## BaSnO3 in Cmcm
PBEsol results
volume: 14.4 Å³/atom
experimental value: BaSnO3 (Pm-3m): volume 13.87 Å³/atom (diffraction)

## CaNiCuSi2 in I-4m2
MACE-MPA-0 (machine-learned potential) results
shear modulus (Hill average): 51.86 GPa
Young's modulus (Hill average): 131.8 GPa
elastic constant C11: 171.2 GPa
elastic constant C12: 32.94 GPa
elastic constant C13: 75.48 GPa
elastic constant C33: 155.8 GPa

## InAl3N4 in Pm, -2% biaxial strain in the (010) plane
PET-OMAD-S (machine-learned potential) results
energy relative to the unstrained cell: 10.24 meV/atom
mean in-plane stress, positive in tension: -6.941 GPa

## NaCaLaBr6 in P3
HSE06 results
elastic constant C33: 45.61 GPa
elastic constant C44: 19.26 GPa
Poisson's ratio (Hill average): 0.320
longitudinal speed of sound in a polycrystal: 3.380 km/s
transverse speed of sound in a polycrystal: 1.738 km/s
elastic Debye temperature: 190.0 K

## Al3GaS3Se3 in R3
SevenNet-l3i5 (machine-learned potential) results
bulk modulus: 85 GPa

## Au5ZnAl2 in Cmmm
r2SCAN results
density: 14.03 g/cm³
mean distance to the nearest neighbour: 2.714 Å
lattice constant a: 6.996 Å
lattice constant b: 8.592 Å
lattice constant c: 4.348 Å
mean distance from the Au site to its 12 nearest neighbours: 2.878 Å

## TaB2 in I41/amd
PBEsol results
bulk modulus: 321 GPa
experimental value: TaB2 (AlB2-type hexagonal, P6/mmm): bulk modulus 336.3 GPa (powder, equation of state from high-pressure X-ray diffraction)

## MgAl2Si2 in P-3m1
LDA results
volume: 18.4 Å³/atom